{"compound": "CsCl-type iron monoaluminide", "system": "-1% axial strain in the [110] direction", "method": "DFT-PBEsol", "volume [Å³ per atom]": 11.5, "observed": "unstrained FeAl (Pm-3m): volume 12.32 Å³/atom (diffraction)"}
{"compound": "Cu5Zn4In", "space_group": "P4/mmm", "method": "DFT-PBEsol", "volume [Å³ per atom]": 13.1}
{"compound": "trigonal AlAsSiS", "space_group": "P3m1, No. 156", "system": "(0001) in-plane biaxial strain of +1%", "method": "r²SCAN+D3(BJ)", "strong optical absorption onset E_onset at 10 μm⁻¹ [eV]": 2.800, "reflectivity at 589 nm [%]": 27.17, "refractive index n (λ = 589 nm)": 3.177, "k at 589 nm": 0.006, "refractive index n (λ = 193 nm)": 2.561, "k at 193 nm": 2.128}
{"compound": "rhombohedral lanthanum aluminium oxide", "method": "DFT-PBEsol", "frequency of the lowest Γ-point optical mode (negative values denote imaginary frequencies) [cm^-1]": 25.85, "mean clamped-ion dielectric constant": 4.756, "isotropically averaged refractive index n(λ → ∞)": 2.181, "birefringence (ne − no)": -0.019, "observed": "electronic permittivity 4.51 (perovskite, single crystal, FTIR reflectivity with factorized TO-LO fit), refractive index 2 (single crystal, at 611 nm)"}
{"compound": "GaB4As3PSb", "space_group": "P1", "system": "+1% biaxial strain in the (100) plane", "method": "DFT-PBEsol", "calculated bandgap [eV]": 0.78}
{"compound": "TiNb5Co4Ni2", "space_group": "Imm2", "method": "DFT-PBEsol", "a [Å]": 4.169, "lattice constant b [Å]": 11.94, "cell length c [Å]": 6.525, "density [g/cm³]": 8.852, "nearest-neighbor distance averaged over all atoms [Å]": 2.483}
{"compound": "tetragonal MnSrSi", "space_group": "P4/nmm, No. 129", "method": "HISS", "electronic density of states near the Fermi level (within about 0.2 eV) [states/eV per atom]": 0.295, "spin polarization near the Fermi level [%]": 27.78, "maximum atom-resolved spin moment [Bohr magnetons]": 3.909}
{"compound": "monoclinic TaPd3TeSe7", "space_group": "Pm, No. 6", "system": "+2.4% axial strain in the [001] direction", "method": "r²SCAN+D3(BJ)", "volume [Å³ per atom]": 22.0}
{"compound": "hexagonal GaHf4GeSi2", "space_group": "P-6m2, No. 187", "method": "OFR2", "electronic density of states near the Fermi level (within about 0.2 eV) [states/eV per atom]": 0.436}
{"compound": "tetragonal Ni2PtCu5", "space_group": "I4/mmm, No. 139", "method": "DFT-HSE06", "calculated bandgap [eV]": 0.00}
{"compound": "Au2AgSn", "space_group": "P4/mmm", "method": "MACE-MPA-0 (machine-learned potential)", "remark": "without LO-TO splitting", "highest optical phonon frequency at Γ [cm^-1]": 141}
{"compound": "SnPtS3Te", "space_group": "P3m1", "system": "-1.6% uniaxial strain along [11-20]", "method": "DFT-HSE06", "calculated bandgap [eV]": 0.00}
{"compound": "tetragonal Ta3Sb4", "space_group": "I4/mmm, No. 139", "system": "with the lattice vectors of Zr3Sb4", "method": "DFT-PBEsol", "electronic density of states near the Fermi level (within about 0.2 eV) [states/eV per atom]": 0.548}
{"compound": "cotunnite hafnium(IV) oxide", "space_group": "Pnma, No. 62", "system": "(001) in-plane biaxial strain of -3%", "method": "mTASK", "remark": "doubtful", "direction-averaged hole mass mh (harmonic mean) [mₑ]": 0.959}
{"compound": "BeCd5Te6", "space_group": "P3m1", "system": "+2.4% biaxial strain in the (11-20) plane, other dimensions held", "method": "DFT-r2SCAN", "direction-averaged hole mass mh (harmonic mean) [mₑ]": 0.287, "strain energy [meV atom⁻¹]": 10.30, "mean in-plane normal stress in the tension-positive convention [GPa]": 2.111}
{"compound": "rhombohedral LiNi2AgSc4", "space_group": "R-3m, No. 166", "method": "HISS", "calculated bandgap [eV]": 0.00}
{"compound": "orthorhombic NiV5Nb6", "space_group": "Immm, No. 71", "method": "DFT-HSE06", "E_f [eV atom⁻¹]": 0.01}
{"compound": "tetragonal Ga2SiSe", "space_group": "I-42d, No. 122", "system": "+3% [100]/[001] shear strain", "method": "DFT-PBEsol", "calculated bandgap [eV]": 0.80}
{"compound": "C4H6I2N2Zn", "space_group": "Cmcm", "system": "at 8 GPa", "method": "HSE06+D3", "calculated bandgap [eV]": 4.05}
{"compound": "tetragonal RhMo2Ta3", "space_group": "P4/mmm, No. 123", "method": "MS-PBEl", "electronic density of states near the Fermi level (within about 0.2 eV) [states/eV per atom]": 0.634}
{"compound": "tetragonal CoTa2", "space_group": "I4/mcm, No. 140", "system": "+0.8% axial strain in the [001] direction", "method": "PET-OMAD-S (machine-learned potential)", "volume [Å³ per atom]": 15.1, "observed": "unstrained CoTa2 (I4/mcm): volume 15.49 Å³/atom (diffraction)"}
{"compound": "Nb3V3RhGa", "space_group": "R3", "method": "PET-OMat-S (machine-learned potential)", "bulk modulus B [GPa]": 174}
{"compound": "PdCu2Cd2", "space_group": "R-3m", "method": "PET-OMat-S (machine-learned potential)", "volume [Å³ per atom]": 16.2}
{"compound": "PtCu6In", "space_group": "P-6m2", "system": "at 7.5 GPa", "method": "BEEF-vdW", "volume [Å³ per atom]": 13.2}